DFT results

| crystal | symmetry | system | method | atomic volume [Å3/atom] | measured |
|---|---|---|---|---|---|
| orthorhombic SnCdCu2S2Se2 | Fmm2 | - | PET-OMat-S (machine-learned potential) | 23.5 | - |
| tetragonal AuPd2V | P4/mmm | +0.75% axial strain in the [100] direction | HSE06 | 15.0 | - |
| tetragonal CdKAs | P4/nmm | - | PBEsol | 26.7 | - |
| cubic GaAuYHg | F-43m | - | r2SCAN | 20.7 | - |
| orthorhombic AgLaBaS3 | Cmcm | - | r2SCAN | 26.4 | - |
| HgIn4As4Se | R3m | - | r2SCAN | 28.7 | - |
| tetragonal PdRuTi4 | P4/mmm | - | HSE06 | 15.4 | - |
| rhombohedral Zn3HgSeTe3 | R3m | - | r2SCAN+D3(BJ)-ATM | 28.3 | - |
| orthorhombic Na2RbH3 | Immm | - | PBEsol | 18.0 | - |
| rhombohedral MgTe | R3m | pressure: 0.5 GPa | r2SCAN | 33.3 | MgTe (P63mc) at ambient pressure: volume 33.00 Å³/atom (diffraction) |
| tetragonal Zn2CdSTe2 | I-4m2 | -3% axial strain in the [001] direction | r2SCAN | 27.1 | - |
| tetragonal PbSn2Si5 | P-42m | - | PBEsol | 25.5 | - |
| monoclinic Al4AgZnAu4Sr2 | C2/m | - | WC | 20.7 | - |
| ideal β-cristobalite GaPO4 | - | - | r2SCAN | 18.7 | GaPO4 (P3121): volume 12.60 Å³/atom (173 K, diffraction) |
| rhombohedral Al2O3 | R3m | ε_biax = +2.4% in the (10-10) plane | rigid-ion Morse (force field) | 9.0 | unstrained Al2O3 (R-3c): volume 8.48 Å³/atom (diffraction) |
| tetragonal CuNb2 | P4/nmm | - | MACE-MPA-0 (machine-learned potential) | 16.4 | - |
| rhombohedral Mg2BaAs2O8 | R-3 | - | r2SCAN+D4 | 12.8 | - |
| cubic ordered In0.25Ga0.75Sb | P-43m | - | SG4 | 29.9 | - |
| Rb3KCu4O4 | Imm2 | - | PBEsol | 22.6 | - |
| tetragonal Li2KCsS2 | P4mm | - | r2SCAN | 24.5 | - |
| orthorhombic ordered GaP0.8As0.2 | Imm2 | - | GFN1-xTB (tight binding) | 22.8 | - |
| rhombohedral SnPb4S4Se | R-3m | - | HISS | 26.5 | - |
| V2W2C3 | Imm2 | - | PBEsol | 10.5 | - |
| hexagonal In2O3 | P63/mmc | pressure: 6 GPa | BLYP | 14.1 | In2O3 (R-3c) at ambient pressure: volume 12.61 Å³/atom (diffraction) |